Task: estimate the RPBE result for ordered Sn₀.₇₅Si₀.₂₅C [P4̄3m] (biaxially strained by -0.5% in the (001) plane).
Answer: conduction-band effective mass 0.44 mₑ

Q: What does r2SCAN give for Al₃In₃N₄Sb₂ [P3m1]?
A: The heat of formation is -0.16 eV/atom.

Q: What does PBE give for hcp Y [P63/mmc]?
A: The volume per atom is 32.7 Å^3/atom.
As measured, it has a volume of 33.79 Å³/atom (diffraction).

Q: What does WC give for cubic ReO₃ (remark: doubtful)?
A: The mean density of states in a window of roughly ±0.2 eV centred on E_F is 0.217 states/eV per atom.

Task: estimate the r²SCAN+D3(BJ) result for HCl [I4mm] (remark: doubtful).
Answer: volume per atom 19.1 Å^3/atom
Measurements on HCl (Cmc21) find a volume of 19.77 Å³/atom (diffraction).

Task: estimate the r2SCAN result for Mn₂Sb₂Te₅ [P3̄m1] (applied [11̄00]–[0001] shear of +4.5%).
Answer: mean density of states in a window of roughly ±0.2 eV centred on E_F 0.022 states/eV per atom, spin polarization near E_F 16.87 % and largest on-site spin moment 4.383 Bohr magnetons

Q: What does PBE give for Sn₂SrPbO₆ [I4̄2m]?
A: The reciprocal of the direction-averaged inverse hole effective mass is 1.508 mₑ.

Q: What does SCAN give for Al₂CS [P3m1] (biaxially strained by -1.6% in the (112̄0) plane) (remark: doubtful)?
A: The reciprocal of the direction-averaged inverse hole effective mass is 0.542 mₑ.

Q: What does PET-OMat-S (machine-learned potential) give for Co₂Ir [P3m1] (biaxially strained by -2% in the (0001) plane)?
A: The volume per atom is 12.0 Å^3/atom.

Q: What does PBE+U give for Zn₂Ru₃Gd₅ [I2₁3]?
A: The calculated lowest unoccupied minus highest occupied band energy on the Brillouin-zone sampling grid (can exceed the band gap, 0 if smaller than 0.1 eV) is 0.00 eV.

Q: What does SevenNet-0 (machine-learned potential) give for ScAuSe₂ [P3m1] (remark: doubtful: it relaxed to a cell whose proportions differ from the given one's by over 8%)?
A: The min. optical phonon freq. at Γ (imag. as negative) is 45.35 cm-1.

Task: estimate the LDA result for ZnTiTeO6 [Cm].
Answer: reciprocal of the direction-averaged inverse hole effective mass 1.463 mₑ

Q: What does PBE give for rutile ZnF2 [P42/mnm]?
A: The K_0 is 92 GPa.
In experiments on it, the bulk modulus is 105 GPa.

Task: estimate the LDA result for AlAuO₂ [P4/mmm].
Answer: volume per atom 11.9 Å^3/atom

Task: estimate the MACE-MPA-0 (machine-learned potential) result for Pb3SnHf2O9 [P4/mmm].
Answer: volume per atom 14.2 Å^3/atom

Q: What does PBEsol+D3 give for ZnCd₃S₃Se [R3m] ((101̄0) plane strained biaxially by +2.4%, remaining dimensions unchanged)?
A: The E_strain is 13.56 meV/atom and the direction-averaged in-plane stress σ_ip (positive for tension) is 3.686 GPa.

Q: What does r2SCAN give for Li4TiCr3O8 [C2/m]?
A: The largest on-site spin moment is 2.850 Bohr magnetons.

Q: What does PBE give for FeDySb₃ [P6₃/mmc]?
A: The volume per atom is 25.2 Å^3/atom.

Q: What does r2SCAN give for GaMgLi₂ [P6₃/mmc]?
A: The volume per atom is 19.0 Å^3/atom.

Task: estimate the MACE-MPA-0 (machine-learned potential) result for WC-type ZrS [P6̄m2].
Answer: min. optical phonon freq. at Γ (imag. as negative) 282.1 cm-1

Q: What does PBEsol give for alpha′-InAg₃ [Pm3̄m] (under 10 GPa pressure) (remark: doubtful)?
A: The mean density of states in a window of roughly ±0.2 eV centred on E_F is 0.269 states/eV per atom.

Q: What does MACE-MPA-0 (machine-learned potential) give for cubic SrZrO3 [Pm-3m] (remark: without LO-TO splitting)?
A: The maximum zone-center phonon frequency (no LO-TO splitting) is 550 cm-1.

Task: estimate the PBE result for an isolated sheet of TiSe₂.
Answer: work function φ 5.35 eV

Q: What does PW91 give for NbTa₂C₃ [P3̄m1]?
A: The electronic density of states at the Fermi level N(E_F) is 0.289 states/eV per atom.

Task: estimate the PBE+D4 result for ordered CdS₀.₅Se₀.₅ [P3m1] (under 2 GPa pressure).
Answer: min. optical phonon freq. at Γ (imag. as negative) 25.65 cm-1

Q: What does PBEsol give for SrBaRhO4 [I4mm] (+2.4% biaxial strain in the (001) plane)?
A: The strain perpendicular to the (001) plane is -1.491 %.

Q: What does PBEsol give for TiZrHfO₆ [P3m1]?
A: The heat of formation is -3.34 eV/atom.

Task: estimate the PET-OMat-S (machine-learned potential) result for CsCl-type LiAu [Pm-3m].
Answer: volume per atom 15.2 Å^3/atom

Task: estimate the PBE+U result for spinel ZnFe2O4 [Fd-3m] (no spin) (remark: doubtful).
Answer: mean density of states in a window of roughly ±0.4 eV centred on E_F 0.941 states/eV per atom

Task: estimate the PBEsol result for Sn₂HfSiO₈ [P3m1].
Answer: heat of formation -2.10 eV/atom

Q: What does PBE give for Ge₂In₂STe₄ [Cm]?
A: The average nearest-neighbor distance at the 6-coordinate In site is 2.982 Å.

Task: estimate the PBEsol result for ZrMoN2 [P-3m1] (+2% uniaxial strain along [0001]).
Answer: mean density of states in a window of roughly ±0.2 eV centred on E_F 0.290 states/eV per atom, E_strain 8.174 meV/atom and uniaxial stress (tension positive) 12.19 GPa